Calculated properties

Task: estimate the r2SCAN meta-GGA result for In3Al2P2As3 (R3m) (remark: without LO-TO splitting).
Answer: highest Γ-point phonon frequency 434 1/cm

Q: What does r2SCAN meta-GGA give for YRh2Sn (I4/mmm) (+4.5% shear strain between [110] and [001])?
A: The theoretical VBM–CBM gap is 0.00 eV.

Task: estimate the PET-OMat-S (machine-learned potential) result for V3Mo5 (Im-3m, no. 229).
Answer: cell volume per atom 14.8 Å3/atom

Task: estimate the HSE06 hybrid DFT result for Hf2VSe4Te2 (P3m1, no. 156).
Answer: magnetization M 0.14 Bohr magnetons per atom

Q: What does PET-MAD-S 1.6 (machine-learned potential) give for Te3SeO8 (C2, no. 5) (under 4 GPa)?
A: The lowest zone-center optical phonon frequency (negative if imaginary) is 71.03 1/cm.

Q: What does DFT (PBEsol) give for B4P2AsSb (P-4m2, no. 115)?
A: The cell volume per atom is 13.4 Å3/atom.

Q: What does SevenNet-0+D3(BJ) (machine-learned potential) give for CaAgSeCl (R-3m, no. 166)?
A: The formation energy is -1.50 eV/atom.

Q: What does TASK give for LiFeI4 (I-4, no. 82)?
A: The highest spin magnetic moment among all atomic sites is 3.855 μB.

Q: What does Stillinger-Weber (force field) give for Hg3Zn3SeTe5 (P3m1, no. 156) (under 1.5 GPa)?
A: The lowest zone-center optical phonon frequency (negative if imaginary) is 22.14 1/cm.

Q: What does r2SCAN meta-GGA give for MgCdZn2O4 (Amm2, no. 38) (remark: without LO-TO splitting)?
A: The highest Γ-point phonon frequency is 590 1/cm.

Q: What does r2SCAN+rVV10 give for Au2AgZn (P4/mmm)?
A: The density of electronic states g(E) within roughly 0.4 eV on either side of the Fermi level is 0.266 states/eV per atom.

Task: estimate the HSE06 hybrid DFT result for chalcopyrite CdSiAs2 (I-42d, no. 122).
Answer: lowest zone-center optical phonon frequency (negative if imaginary) 52.57 1/cm

Task: estimate the DFT-LDA result for LaSeO (Cmce).
Answer: cell volume per atom 20.0 Å3/atom

Task: estimate the DFT (PBEsol) result for W2AlC (P63/mmc, no. 194) (-0.75% isotropic strain within the (10-10) plane).
Answer: cell volume per atom 12.9 Å3/atom

Task: estimate the rVV10 result for Bi4Se4ICl3 (Cm, no. 8).
Answer: cell volume per atom 31.8 Å3/atom

Q: What does HISS give for Hf3P4 (R-3m, no. 166)?
A: The lowest zone-center optical phonon frequency (negative if imaginary) is -47.77 1/cm.

Q: What does DFT (PBEsol) give for Sr2Au2ZnSi5 (Amm2, no. 38) (remark: doubtful)?
A: The mixing energy relative to SrAuZn3 and SrAuSi3 in the I4mm structure is 22.86 meV per atom.

Task: estimate the HSE06 hybrid DFT result for MgHgTe2 (P-4m2, no. 115).
Answer: cell volume per atom 34.5 Å3/atom

Q: What does PET-OMat-S (machine-learned potential) give for BiInS3 (P21/m, no. 11) (+1.6% isotropic strain within the (010) plane)?
A: The cell volume per atom is 27.2 Å3/atom.

Q: What does r2SCAN meta-GGA give for EuSnSeTe (R-3m, no. 166)?
A: The bulk modulus B_0 is 44 GPa.

Task: estimate the r2SCAN meta-GGA result for In4AlN3Sb2 (Imm2, no. 44).
Answer: density of electronic states g(E) within roughly 0.2 eV on either side of the Fermi level 0.181 states/eV per atom

Task: estimate the HSE06 hybrid DFT result for CuAsS (Pmn21, no. 31) (in the unit cell of NiAsS).
Answer: density of electronic states g(E) within roughly 0.2 eV on either side of the Fermi level 0.281 states/eV per atom

Q: What does r2SCAN meta-GGA give for CsRbHfCl6 (F-43m, no. 216)?
A: The ε(0) is 6.9.

Q: What does HSE06 hybrid DFT give for La3As2Bi (P-3m1, no. 164) (in the unit cell of Y3As2Bi)?
A: The density of electronic states g(E) within roughly 0.2 eV on either side of the Fermi level is 0.148 states/eV per atom.

Task: estimate the DFT (PBEsol) result for La3Y3Hg3Mg2Al (Imm2, no. 44).
Answer: formation energy -0.36 eV/atom

Task: estimate the DFT (PBEsol) result for Na2Mg2PAs (P4mm).
Answer: lowest zone-center optical phonon frequency (negative if imaginary) 87.72 1/cm

Task: estimate the HSE12s result for paramontroseite VO2 (Pnma, no. 62) (-1.2% isotropic strain within the (010) plane).
Answer: cell volume per atom 10.4 Å3/atom
Experimentally, unstrained VO2 (Pnma) has a volume of 11.21 Å³/atom (diffraction).

Q: What does GW (G₀W₀@r2SCAN) give for BeAgAuGeS4 (I-4, no. 82)?
A: The theoretical minimum direct band gap is 1.541 eV.

Task: estimate the r2SCAN+rVV10 result for ZrTiSe2Te2 (P3m1, no. 156) (remark: without LO-TO splitting).
Answer: highest Γ-point phonon frequency 283 1/cm

Task: estimate the r2SCAN meta-GGA result for La2AlCd (P4/mmm, no. 123) (in the unit cell of La2InCd) (remark: without LO-TO splitting).
Answer: highest Γ-point phonon frequency 186 1/cm

Q: What does rev-vdW-DF2 give for SnFe3Ge2 (P6/mmm) (-1.5% uniaxial strain along [11-20])?
A: The theoretical VBM–CBM gap is 0.00 eV.

Task: estimate the DFT (PBEsol) result for BaMnRhP2 (I-4m2, no. 119).
Answer: bulk modulus B_0 94 GPa